As1 Cu3 S4 (#215), +2% uniaxial strain along [110] | PET-OMat-S (machine-learned potential) | volume: 18.8 Å³/atom; vs lab value: unstrained As1 Cu3 S4 (Pmn21): volume = 18.46 Å³/atom (diffraction)
Al2 Ga1 N3 (#164), at 12 GPa | GGA-PBEsol | volume: 8.3 Å³/atom
Ag1 Si2 V1 (#123) | r²SCAN | density of states within about 0.2 eV of the Fermi level: 0.447 states/eV per atom | Drude plasma energy (mean over directions): 3.538 eV | Drude plasma energy (in the basal plane): 3.895 eV | Drude plasma energy (along c): 2.686 eV | resistivity times mean free path, ρλ (mean over directions): 18.47 10⁻¹⁶ Ω m² | resistivity times mean free path, ρλ (in the basal plane): 14.92 10⁻¹⁶ Ω m²
Bi2 Cu1 Ni1 (#164) | GAM (remark: without LO-TO splitting) | highest zone-center phonon frequency: 175 cm-1
Al1 Bi1 Cu1 (#186) | HSE | volume: 21.6 Å³/atom
Cd4Hg2Se2TeS3 (C2) | HSE | density: 6.030 g/cm³ | mean distance to the nearest neighbour: 2.600 Å | lattice constant a: 6.105 Å | lattice constant b: 18.21 Å | lattice constant c: 6.105 Å | β of the conventional cell: 90.04 °
Mg5STe4 (Imm2) | r²SCAN | calculated band gap: 2.62 eV
FeTaO4 (iron orthotantalate) (#119), -2.4% biaxial strain in the (001) plane | r²SCAN | volume: 12.1 Å³/atom
Nb3W2Mo (P2/m) | r2SCAN+SOC | density of states within about 0.2 eV of the Fermi level: 0.617 states/eV per atom
MgSnN2 (magnesium tin nitride) (#122) | GGA-PBEsol | volume: 14.0 Å³/atom
ordered Mg0.5Zn0.5La (#123) | GGA-PBEsol | resistivity times mean free path, ρλ (mean over directions): 16.45 10⁻¹⁶ Ω m² | resistivity times mean free path, ρλ (in the basal plane): 19.44 10⁻¹⁶ Ω m² | resistivity times mean free path, ρλ (along c): 12.57 10⁻¹⁶ Ω m² | Poisson's ratio (Hill average): 0.284 | longitudinal speed of sound in a polycrystal: 3.591 km/s | transverse speed of sound in a polycrystal: 1.972 km/s
InBPSb (R3m), -1.5% uniaxial strain along [0001] | GGA-PBEsol | energy relative to the unstrained cell: 2.735 meV/atom | uniaxial stress, positive in tension: -2.601 GPa
Sr2NF (strontium nitride fluoride) (#166) | LDA | bulk modulus: 70 GPa
ordered Hf0.5Ti0.5RhAs (#115) | HSE | density: 9.255 g/cm³ | mean distance to the nearest neighbour: 2.558 Å | mean distance from Ti to its 4 nearest neighbours: 2.534 Å | mean distance from Hf to its 4 nearest neighbours: 2.605 Å
ordered BiSeI0.75Cl0.25 (#8) | r2SCAN+D4 | volume: 34.3 Å³/atom
As3 Bi1 Cd2 Si2 (#5) | PET-MAD-S 1.6 (machine-learned potential) | lowest optical phonon at the zone centre (negative if imaginary): 39.65 cm⁻¹
Al2 Fe3 Sn1 (#123) | r²SCAN (remark: doubtful: it relaxed to a cell whose proportions differ from the given one's by over 8%) | volume: 14.0 Å³/atom
Nb1 S1 Te1 (#156), on the lattice of VSTe | r2SCAN+rVV10 | mean distance to the nearest neighbour: 2.571 Å | mean distance from the Nb site to its 3 nearest neighbours: 2.458 Å
B1 Cu1 Te2 (#122) | LDA | hole mass (harmonic mean over directions): 0.215 m_e | shear modulus (Hill average): 49.23 GPa | Young's modulus (Hill average): 124.3 GPa | elastic constant C11: 134.5 GPa | elastic constant C12: 63.53 GPa
ordered SrNiRuSi1.5Ge0.5 (#5) | GGA-PBEsol | density of states within about 0.4 eV of the Fermi level: 0.444 states/eV per atom | shear modulus (Hill average): 66.20 GPa | Young's modulus (Hill average): 160.8 GPa | highest zone-centre vibration of the computed cell: 410.4 cm⁻¹ | energy of mixing from SrNiRuGe2 and SrNiRuSi2 in the I-4m2 structure: -1.586 meV/atom | Poisson's ratio (Hill average): 0.214
As1 Ca1 I1 Sr1 (#160) | LMBJ | hole mass (harmonic mean over directions): 0.880 m_e
Cd1 Se1 Te2 Zn2 (#3) | GGA-PBEsol (remark: doubtful: the gap is so narrow that the bands may be inverted) | hole mass (harmonic mean over directions): 0.311 m_e
Zr6Cr3Ir2Pt (Cmmm) | r²SCAN (remark: without LO-TO splitting) | highest zone-center phonon frequency: 226 cm-1
Al3 Ni1 Ru2 (#65), on the lattice of Ru2PtAl3 | rSCAN | density of states within about 0.2 eV of the Fermi level: 0.248 states/eV per atom